crystal & space group & case & functional & result & experiment \\
\hline
NaGaTe2 & I4/mcm & - & r2SCANh & calculated smallest direct band-gap energy E$_g$,dir 1.21 eV; calculated fundamental gap including spin–orbit effects 0.96 eV; crystallographic density D$_x$ 4.97 g/cc; energy above the convex hull of competing phases 8 meV/atom & - \\
magnesium zinc oxide (MgZn$_2$O$_3$) & Cmc2$_1$ & temperature: 300 & r²SCAN & phonon thermal conductivity κ$_{ph}$ in the direction where it is highest, from the Boltzmann equation with r2SCAN at 300 K 30.10 W m-1 K-1; isotopically pure average lattice thermal conductivity at 300 K (r2SCAN, BTE) 27.72 W m-1 K-1; proportion of heat-carrying phonon scattering due to four-phonon interactions in an r2SCAN BTE calculation at 300 K 6.6 %; phonon mean free path at 50% cumulative lattice thermal conductivity at 300 K (BTE, r2SCAN) 134.8 nm; aa component of the lattice thermal conductivity tensor at 300 K (BTE with r2SCAN force constants) 23.52 W m-1 K-1; b-axis lattice thermal conductivity at 300 K from the Boltzmann transport equation with r2SCAN 24.61 W m-1 K-1 & - \\
Sr$_2$GeO$_4$ & P2$_1$/c & - & HSE & average volume per atom 15.0 Å³ per atom & - \\
double perovskite ReBa$_2$LiO$_6$ & Fm-3m & - & r2SCAN+rVV10 & crystallographic density D$_x$ 7.10 g/cc; energy above the convex hull of competing phases -99 meV/atom; cohesive energy 5.77 eV per atom & - \\
Pd$_2$In$_3$ intermetallic & P-3m1 & - & G0W0 from r2SCAN & hot-electron lifetime at 2 eV (G0W0) 13.0 fs; electron IMFP at 2 eV (G0W0) 11.7 nm; electron IMFP at 5 eV (G0W0) 3.8 nm; τ$_h$ at 2 eV (G₀W₀) 13.2 fs; hole λ$_{inel}$ (2 eV, G₀W₀) 6.2 nm & - \\
rock-salt GaN & - & temperature: 300, grain: 50 & Boltzmann equation in PBEsol & average lattice thermal conductivity at 300 K from the Boltzmann transport equation (PBEsol) 8.86 W m-1 K-1; smallest principal value of the PBEsol BTE lattice thermal conductivity tensor at 300 K 8.86 W m-1 K-1; ratio of highest to lowest directional lattice thermal conductivity at 300 K from the Boltzmann transport equation with PBEsol 1.00; mean relative phonon linewidth at 300 K (BTE, PBEsol) 6.69 %; ratio of off-diagonal to total phonon thermal conductivity at 300 K in a PBEsol BTE calculation 6.65 %; κ$_l$,avg (300 K, grain size 50 nm, BTE/PBEsol) 5.87 W m-1 K-1 & GaN (wurtzite, P63mc): thermal conductivity 2.3 W/(cm K) \\
zirconium indium carbide (Zr$_5$In$_3$C) & P6$_3$/mcm & (11-20) surface & r²SCAN & workfunction 4.49 eV & - \\
Hf$_2$CN$_4$ & P-3m1 & - & HSE & lattice thermal conductivity along the a axis at 300 K from the Boltzmann transport equation with HSE06 3.38 W m-1 K-1; bb component of the lattice thermal conductivity tensor at 300 K (BTE with HSE06 force constants) 3.38 W m-1 K-1; lattice thermal conductivity along the c axis at 300 K (BTE, HSE06) 3.31 W m-1 K-1; phonon mean free path at 50% cumulative lattice thermal conductivity at 300 K (BTE, HSE06) 8.5 nm; κ$_L$,avg (300 K, isotopically pure, BTE, HSE06) 3.36 W m-1 K-1; relative weight of the four-phonon channel in the scattering of phonons that carry heat, from HSE06-based Boltzmann transport at 300 K 23.4 % & - \\
InSbSe$_4$ & P2/m & temperature: 900, bands: hse06, doping: 20 & r2SCAN's bands fitted to HSE06's (with spin-orbit coupling) & HSE06+SOC band gap of the bands used (negative for band overlap) 0.11 eV & - \\
Ti$_4$MoRe$_5$ intermetallic & P4/mmm & - & r²SCAN & shear elastic modulus 102 GPa; tensile modulus 270 GPa & - \\
copper germanide (Cu$_3$Ge) & Pm-3m & (111) surface & r²SCAN & workfunction 4.80 eV & Cu3Ge (ε1 (orthorhombic), Pmmn): work function 4.47 eV (film, epitaxial on c-plane sapphire, twinned, average over surface, KPFM) \\
wurtzite-stannite ZnCu$_2$GeS$_4$(010) surface & Pmn2$_1$ & - & r²SCAN & specific surface energy 0.28 J m⁻² & - \\
HgP & Pa-3 & - & r²SCAN & shear elastic modulus 16 GPa; tensile modulus 44 GPa & - \\
Li$_4$SrAl intermetallic & Cmcm & - & r²SCAN & formation energy -0.02 eV per atom & - \\
CuMgP2O7 & P-1 & - & r2SCAN+U & bulk modulus 124 GPa & - \\
yttrium platinum germanide (YPt$_3$Ge) & P4mm & - & r2SCAN+rVV10 & ω$_p$,a 4.39 eV; ω$_p$,b 4.39 eV; ω$_p$,c 5.59 eV; maximum directional plasma frequency ω$_p$,max 5.59 eV & - \\
magnesium cadmium oxide (Mg$_2$CdO$_3$) & I4/mmm & - & r2SCAN+rVV10 & crystallographic density D$_x$ 5.37 g/cc; energy above the convex hull of competing phases 122 meV/atom; cohesive energy 4.58 eV per atom & - \\
hexagonal La2O2S & P-3m1 & - & HSE & formation energy -3.33 eV per atom & formation enthalpy -1724 kJ/mol (powder, average of compiled experimental values) \\
PbSb$_2$Te$_4$ & R-3m & - & vdW-DF3-opt2 & crystallographic density D$_x$ 6.90 g/cc; energy above the convex hull of competing phases 7 meV/atom & - \\
tetragonal garnet CaGeO$_3$ & - & - & r²SCAN & formation energy -2.54 eV per atom & CaGeO3 (triclinic, P-1): formation enthalpy -1285.3 kJ/mol (298 K) \\
titanium tin oxide (TiSn$_2$O$_4$) & P4$_2$/mbc & - & r2SCAN0 & calculated smallest direct band-gap energy E$_g$,dir 2.89 eV; crystallographic density D$_x$ 5.47 g/cc; energy above the convex hull of competing phases 62 meV/atom & optical gap 1.5 eV (roughly, the onset of the photovoltage, at an unstated temperature, by surface photovoltage spectroscopy, on a powder) \\
Zr$_4$GeN$_2$ & Cmcm & - & phonons alone in r2SCAN, at 300 K & r2SCAN electron mean free path at 300 K, including any spin-orbit correction 4.0 nm; intrinsic (phonon-limited) resistivity ρ$_e$-ph at T = 300 K (r²SCAN plus SOC correction, if any) 57.73 uOhm cm & - \\
In$_3$AgAs$_2$Te$_2$ & P-4m2 & - & r2SCANh & formation energy -0.41 eV per atom & - \\
Fe$_2$O$_5$P & C2/c & - & HSE06, on the structure from r2SCAN+U, of the electrons alone, at long wavelengths & HSE06 refractive index 2.772; HSE06 birefringence 1.168 & - \\